Simulation summary

vdW-DF3-opt1 predicts that BaPdGa (space group P-6m2) (remark: without LO-TO splitting) has an ω$_{max}$(Γ) of 179 cm^-1.
PET-MAD-S 1.6 (machine-learned potential) gives Nb5Pt (space group C2/m) (remark: without LO-TO splitting) an ω$_{max}$(Γ) of 229 cm^-1.
rVV10 gives SO$_2$ (sulfurous anhydride) (space group P2$_1$2$_1$2$_1$) (+1.5% shear strain between [001] and [010]) (remark: without LO-TO splitting) an ω$_{max}$(Γ) of 1237 cm^-1. In experiments on unstrained SO2 (Aea2), the highest zone-centre phonon is 1322 cm⁻¹ (infrared absorption).
PET-OMat-S (machine-learned potential) gives VZn5 (space group Cmmm) (remark: without LO-TO splitting) an ω$_{max}$(Γ) of 246 cm^-1.
DFT-PBEsol gives Sn$_2$PbSi$_5$ (space group P$\bar{4}$2m) (-0.75% uniaxial strain along [001]) (remark: without LO-TO splitting) an ω$_{max}$(Γ) of 422 cm^-1.
DFT-PBEsol gives LuNbSi (space group P4/nmm) (remark: without LO-TO splitting) an ω$_{max}$(Γ) of 325 cm^-1.
DFT-PBEsol predicts that MgZr$_2$Zn (space group P4/mmm) (remark: without LO-TO splitting) has an ω$_{max}$(Γ) of 316 cm^-1.
PET-OMat-S (machine-learned potential) gives BaCu$_2$Sb$_2$ (space group P4/nmm) (remark: without LO-TO splitting) an ω$_{max}$(Γ) of 163 cm^-1.
DFT (r2SCAN) predicts that In$_3$GaAs$_4$ (space group P$\bar{4}$m2) (+0.75% biaxial strain in the (110) plane) (remark: without LO-TO splitting) has an ω$_{max}$(Γ) of 245 cm^-1.
hybrid DFT (HSE06) predicts that Ca3As2P (space group P-62m) (+1.5% uniaxial strain along [0001]) (remark: without LO-TO splitting) has an ω$_{max}$(Γ) of 408 cm^-1.
hybrid DFT (HSE06) gives Ta$_2$Li (space group P2$_1$/m) (at 5 GPa) (remark: without LO-TO splitting) an ω$_{max}$(Γ) of 440 cm^-1.
PET-MAD-S 1.6 (machine-learned potential) predicts that SrAu4Ag (space group F-43m) (remark: without LO-TO splitting) has an ω$_{max}$(Γ) of 191 cm^-1.
DFT (r2SCAN) predicts that Ca$_3$BiBrCl$_2$ (space group P4/mmm) (remark: without LO-TO splitting) has an ω$_{max}$(Γ) of 256 cm^-1.
DFT-PBEsol predicts that Hf$_2$ZrMoC$_4$ (space group Pmmm) (remark: without LO-TO splitting) has an ω$_{max}$(Γ) of 674 cm^-1.
DFT (r2SCAN) predicts that chalcopyrite beryllium silicon nitride (space group I$\bar{4}$2d) (at 2.5 GPa) (remark: without LO-TO splitting) has an ω$_{max}$(Γ) of 912 cm^-1.
DFT-PBEsol predicts that 2H-BaNiO3 (space group P63/mmc) (-2% uniaxial strain along [0001]) (remark: without LO-TO splitting) has an ω$_{max}$(Γ) of 661 cm^-1.
hybrid DFT (HSE06) gives ZnTe (space group P63mc) (at 4 GPa) (remark: without LO-TO splitting) an ω$_{max}$(Γ) of 218 cm^-1. Experimentally, ZnTe (F-43m) at ambient pressure has a highest zone-centre phonon of 176.8 cm⁻¹ (inelastic neutron scattering at room temperature).
r2SCAN+D3(BJ)-ATM gives BaHSBr (space group P6$_3$mc) (on the lattice of BaHSI) (remark: without LO-TO splitting) an ω$_{max}$(Γ) of 2695 cm^-1.
DFT-PBEsol predicts that Ti$_5$Mo$_3$ (space group Cmmm) (remark: without LO-TO splitting) has an ω$_{max}$(Γ) of 286 cm^-1.
DFT-PBEsol gives zinc-blende GaAs (space group F-43m) (remark: without LO-TO splitting) an ω$_{max}$(Γ) of 264 cm^-1. In the lab, it shows a highest zone-centre phonon of 268.2 cm⁻¹ (far-infrared ellipsometry).
vdW-DF-C09 gives Li$_2$ZnSnS$_4$ (space group I$\bar{4}$2m) (remark: without LO-TO splitting) an ω$_{max}$(Γ) of 417 cm^-1.
DFT (r2SCAN) gives Ga2AlP2Sb (space group P3m1) (at 1.5 GPa) (remark: without LO-TO splitting) an ω$_{max}$(Γ) of 435 cm^-1.
DFT (r2SCAN) gives AlB$_6$N$_4$P$_3$ (space group R3m) (+1.5% biaxial strain in the (0001) plane) (remark: without LO-TO splitting) an ω$_{max}$(Γ) of 1156 cm^-1.
PET-OMAD-S (machine-learned potential) predicts that KNa$_2$P (space group Pmmn) (+1.5% biaxial strain in the (001) plane) (remark: without LO-TO splitting) has an ω$_{max}$(Γ) of 225 cm^-1.